First-principles data

[r2SCAN] tetragonal Cu4I3Br (I-42m): density = 5.69 g/cm³, energy above competing phases = 32 meV/atom, cohesive energy = 2.81 eV/atom
[r2SCAN] Zr4CoPd4Pb4 (P-42m): shear modulus = 44 GPa, Young's modulus = 119 GPa
[r²SCAN+rVV10] Na19Sm13Bi8O40 (P1): density = 6.54 g/cm³, energy above competing phases = 37 meV/atom
[r2SCAN] monoclinic V6Sr5O18 (C2/m): shear modulus = 115 GPa, Young's modulus = 284 GPa
[r²SCANh] monoclinic TaMgLu2O5N (Pc): volume = 11.5 Å³/atom
[r²SCAN+rVV10] monoclinic RuNi3Sb3 (C2/m): density = 9.44 g/cm³, energy above competing phases = 83 meV/atom, cohesive energy = 4.41 eV/atom, states at Fermi level = 0.52 per eV per atom
[r2SCAN] monoclinic Bi4Sn3Ba3 (P21/m): density = 7.07 g/cm³, energy above competing phases = 60 meV/atom, cohesive energy = 3.14 eV/atom, states at Fermi level = 0.36 per eV per atom
[r2SCAN] NaCaY2Mn2Zr2O12 (P1): largest atomic moment = 3.09 μB, magnetisation = 0.35 T, size of the spin polarisation at Fermi level = 100 %, lead of parallel spins over the best other order = 37.6 meV per magnetic atom
[r2SCAN] tetragonal SnCo3Si (P4/nmm) (remark: the magnetic order is undecided): magnetic moment = 0.84 μB/atom
[PBEsol] hexagonal GaMn3Ti2 (P63/mmc): magnetic moment = 0.00 μB/atom
[r²SCAN+U] monoclinic Mn2NiO4 (P2/m): shear modulus = 73 GPa, Young's modulus = 187 GPa
[r²SCAN+U+rVV10] monoclinic WCuO3F2 (P21/m): volume = 12.5 Å³/atom
[r2SCAN] orthorhombic NbAl2O5 (Pnnm): density = 4.34 g/cm³, energy above competing phases = 147 meV/atom, cohesive energy = 6.45 eV/atom
[r²SCAN+U] triclinic Ru3TiO6 (P-1): volume = 11.0 Å³/atom
[r²SCAN+U] pyrochlore Mn2Sb2O7: volume = 11.9 Å³/atom [measured: Mn2Sb2O7 (P3121): volume 11.80 Å³/atom (diffraction)]
[PBEsol] orthorhombic AlMn4Ti4 (Pmma): magnetic moment = 0.32 μB/atom
[r²SCAN+rVV10] LiGaGe-type ZnLiSb: density = 5.39 g/cm³, energy above competing phases = -52 meV/atom, cohesive energy = 2.47 eV/atom [measured: density 5.222 g/cm³ (GaGeLi type)]
[r²SCAN+rVV10] rhombohedral Os4Cr3ScHg6Ba2O24 (R-3): largest atomic moment = 2.37 μB, magnetisation = 0.07 T, lead of parallel spins over the best other order = -119 meV per magnetic atom
[r2SCAN] Ba(BF4)2 (Fddd), (311) surface: surface energy = 0.20 J/m2
[r2SCAN] Cu2RuO4 (Imm2): formation energy = -0.88 eV/atom
[r²SCAN+U] triclinic CoYSr2O5 (P1): formation energy = -2.82 eV/atom
[r2SCAN] cubic ZrOS: density = 4.94 g/cm³, energy above competing phases = -30 meV/atom, cohesive energy = 6.63 eV/atom [measured: density 4.87 g/cm³ (cubic)]
[r2SCAN] orthorhombic SrTeF6 (Fdd2): calculated band gap = 6.05 eV
[PBEsol+DMFT at 600 K with a fixed double counting] tetragonal Al2NiCo2 (I4mm), double counting: fixed, bands: pbesol, kelvin: 600: magnetic ions' share of the states at the poorer edge of the gap by DMFT, taken as 0 if there is no gap or a wide band sets it = 0.00 %